DFT results

crystal, space group, lab value, functional, remark, ΔHf [eV/atom]
Pt2Si, Fm-3m, "Pt2Si (I4/mmm): formation enthalpy = -190 kJ/mol (298.15 K, calorimetry)", hybrid DFT (HSE06), doubtful: it includes the strain energy of another functional's geometry, -0.85